Simulation summary

r²SCAN predicts that the (112̄0) facet of Bi1 Cu1 Sr1 in P6̄m2 (9.1 Å thick film) has a valence band maximum below the vacuum level of 3.3 eV. HSEsol gives the (11-20) surface of MgZn2SSe2 in P3m1 (6.0 Å film) a valence band maximum below the vacuum level of 6.5 eV. r²SCAN predicts that a neutral native S interstitial (Sᵢ) in Fe1 S1 Se1 in P2₁/c (supercell of 24 atoms) has a calculated largest spacing between adjacent energy levels near the Fermi level of 0.515 eV and a calculated energy separation between the highest filled and lowest empty states of 0.515 eV. GGA-PBEsol predicts that Fe3 In1 Ir4 O14 in R3̄m (remark: not the ground state) has a bulk modulus of 190 GPa. rMS-RPBEl predicts that the (0 0 1) facet of Co1 La1 Sr1 in Cmcm (9.8 Å thick film) has a WF of 2.1 eV. N12-SX predicts that the (0 0 1) facet of cadmium metagermanate (CdGeO₃) in C2/c (7.9 Å thick film) has a calculated E_g (direct) of 2.694 eV. r²SCAN gives the (001) surface of NiAl3 in Pnma (12.0 Å film) a WF of 4.2 eV. rev-vdW-DF2 predicts that neutral antisite Mg on the Pd sublattice (Mg_Pd) (12-fold site) in Ga1 Mg1 Pd5 in P4/mmm (supercell of 28 atoms) has a N(E) within ~0.4 eV of E_F of 0.503 states/eV per atom. DFT-LDA predicts that a Sn dopant on a Mg site (Sn_Mg) in In1 Mg4 Pd3 in P4/mmm (1-in-16 replacement) (remark: doubtful: it includes the strain energy of another functional's geometry) has a substitution energy of 0.4 eV. r²SCAN predicts that a neutral Ag-site vacancy (V_Ag) (site 2 of 5) in Ag12 Ga3 Sn1 in P4/mmm (supercell of 32 atoms) (remark: doubtful) has a N(E) within ~0.4 eV of E_F of 0.352 states/eV per atom. r²SCAN gives the (1 0 1) facet of Cu1 Ir1 Ru1 in P4/nmm (10.4 Å thick film) an average nearest-neighbor distance of 2.549 Å, a z_max − z_min of the slab's atomic positions of 9.276 Å and a shortest interatomic distance of 2.448 Å. DD-RSH-CAM gives Bi2 Ge1 Te4 in R3̄m a calculated largest spacing between adjacent energy levels near the Fermi level of 0.834 eV and a calculated energy separation between the highest filled and lowest empty states of 0.834 eV. Measurements on it find a band gap of 0.2 eV. r²SCAN predicts that the (010) surface of BaCuCrTe3 in P21/m (8.4 Å film) has an average nearest-neighbor distance of 2.720 Å, a z_max − z_min of the slab's atomic positions of 7.223 Å and a shortest interatomic distance of 2.503 Å. HSE gives the (1 0 0) facet of Fe4 Ge2 Yb1 in P4₂/mnm (10.6 Å thick film) (remark: doubtful: it includes the strain energy of another functional's geometry) a surface energy σ of 1.4 J/m^2. GGA-PBEsol gives Fe3 Ge2 Mn3 in P6̄m2 a N(E) within ~0.4 eV of E_F of 0.990 states/eV per atom, a spin polarization near the Fermi level of 5.34 % and a largest atomic spin magnetic moment of 1.657 Bohr magnetons. r²SCAN predicts that a neutral Pd-on-Fe antisite (site 1 of 4) in Fe15Pd in Pm-3m (32-atom cell, Fe-rich) has a defect formation enthalpy ΔH_f of 0.4 eV. MACE-MPA-0 (machine-learned potential) predicts that tetragonal germanium(IV) sulfide in I4̄2d has an enthalpy of formation of -0.3 eV atom⁻¹. As measured, GeS2 (phase not stated) has a formation enthalpy of -125.4 kJ/mol (298 K). HSE predicts that calcium metagermanate perovskite in Pnma has an atomic volume of 10 Å³/atom. Experimentally, it has a volume of 10.32 Å³/atom (diffraction). GGA-PBEsol gives a neutral Si-site vacancy (V_Si) in Mn2 Si1 W1 in P4/mmm (relative to the pure elements, supercell of 32 atoms) (remark: doubtful) a defect formation enthalpy ΔH_f of 4.3 eV. r²SCAN predicts that Nb6 Sn6 Sr1 in P6/mmm has a N(E) within ~0.4 eV of E_F of 0.513 states/eV per atom. DFT-LDA predicts that Pt2Ag in P21/m has a N(E) within ~0.4 eV of E_F of 1.018 states/eV per atom. HSE predicts that C4 Hf1 Ta2 W1 in R3m has an enthalpy of formation of -0.6 eV atom⁻¹. r²SCAN gives a S dopant on an O site (S_O) in karelianite (vanadium trioxide) (1-in-24 replacement) (remark: doubtful: the cells may be in different spin or electronic states, so their differences needn't come from the stated change) a N(E) within ~0.4 eV of E_F of 0.499 states/eV per atom, a spin polarization near the Fermi level of 62.06 %, a net spin magnetization integrated over the cell of 22.01 Bohr magnetons and a largest atomic spin magnetic moment of 1.619 Bohr magnetons. r²SCAN gives WCoPt2 in Cmcm an enthalpy of formation of -0.1 eV atom⁻¹. PET-OMat-S (machine-learned potential) gives CeY2Cd9 in Immm an arithmetic mean of the Voigt and Reuss shear moduli of 20.38 GPa, a VRH-averaged elastic modulus E of 54.12 GPa, a highest Gamma-point phonon wavenumber of the calculated cell of 156.9 1/cm, an E_mix (ref. CeCd₃ and YCd₃, both Fm3̄m) of 2.033 meV per atom, a ν (Hill average) of 0.328 and a longitudinal sound speed in the polycrystalline material of 3.207 km/s. r²SCAN predicts that a Ca dopant on a Sr site (Ca_Sr) in Pt2 Si1 Sr1 in P3₂12 (1-in-9 replacement) has a N(E) within ~0.4 eV of E_F of 0.359 states/eV per atom. HSE gives S substituting for Se (site 1 of 3) in Cd3HgSe4 in Pmn21 (1 in 16) (remark: doubtful: it includes the strain energy of another functional's geometry) a substitution energy of 0.0 eV. HSE predicts that the (112̄0) facet of Au1 Fe1 Pt2 in R3̄m (8.3 Å thick film) has a calculated band gap E_g of 0.0 eV. GW (G0W0 from r2SCAN) gives a Ru dopant on a Fe site (Ru_Fe) in Al2 Fe2 Ir2 Ti1 Zr1 in P4̄m2 (1-in-8 replacement) a calculated largest spacing between adjacent energy levels near the Fermi level of 0.882 eV and a calculated energy separation between the highest filled and lowest empty states of 0.882 eV. HSE gives a neutral As vacancy in In2Ga2AsSb3 in Amm2 (32-atom cell, from the pure elements) (remark: doubtful: it includes the strain energy of another functional's geometry) a defect formation enthalpy ΔH_f of 2.7 eV. GGA-PBEsol predicts that the (1 0 0) facet of Na2 O4 Rb1 Sb1 in I4̄2m (5.9 Å thick film) has a surface energy σ of 0.4 J/m^2. HSE12s gives Co1 Fe2 Pd3 in P4/mmm a N(E) within ~0.2 eV of E_F of 0.305 states/eV per atom, a spin polarization near the Fermi level of -39.36 % and a largest atomic spin magnetic moment of 3.599 Bohr magnetons.